First-principles data

## InGaAsSb [Pm]
PBE results
density ρ: 5.316 g/cm³
average nearest-neighbor distance ⟨d$_{NN}$⟩: 2.614 angstrom

## yttrium oxybromide, two-dimensional crystal
LDA results
ionization potential: 7.62 eV

## zinc-blende indium arsenide, +1.5% [111] uniaxial strain
GFN1-xTB (tight binding) results
strain energy: 1.002 meV per atom
tension-positive uniaxial stress: 0.798 GPa

## Ti$_2$CN [P3m1, no. 156], +1.2% [0001] uniaxial strain
PET-OMat-S (machine-learned potential) results
cell volume per atom: 10.0 Å^3/atom

## Ru$_5$NiGe$_3$Si$_3$ [Imm2, no. 44]
WC results
remark: doubtful: it includes the strain energy of another functional's geometry
enthalpy of formation: -0.37 eV/atom

## CaMgCuO$_3$ [Imm2, no. 44], 12 GPa
MACE-MPA-0 (machine-learned potential) results
cell volume per atom: 10.7 Å^3/atom

## beta-silicon nitride
PBEsol results
cell volume per atom: 10.5 Å^3/atom
experiment: volume = 10.40 Å³/atom (295 K, diffraction)

## MgZnAl4O8 [F-43m]
PBE0@PBE results
theoretical minimum direct band gap: 7.136 eV

## FeNbAs2Cl2 [P-6m2], +2% biaxial strain in the (0001) plane
vdW-DF-cx results
cell volume per atom: 18.5 Å^3/atom

## L10 NiFe [P4/mmm, no. 123], under biaxial strain of +1% in the (001) plane
SevenNet-l3i5 (machine-learned potential) results
lowest optical phonon frequency at Γ (imaginary shown as negative): 188.8 cm-1

## AgInClBr [Amm2, no. 38], uniaxial ε_[100] = -1.5%, ε$_⊥$ = 0
HSE06@PBE results
theoretical minimum direct band gap: 2.649 eV

## Hg$_3$S$_2$Se [P3m1, no. 156], using the Cd$_3$S$_2$Se cell parameters
MACE-MPA-0+D3(BJ) (machine-learned potential) results
remark: without LO-TO splitting
highest phonon wavenumber at q = 0 (without LO–TO splitting): 273 cm-1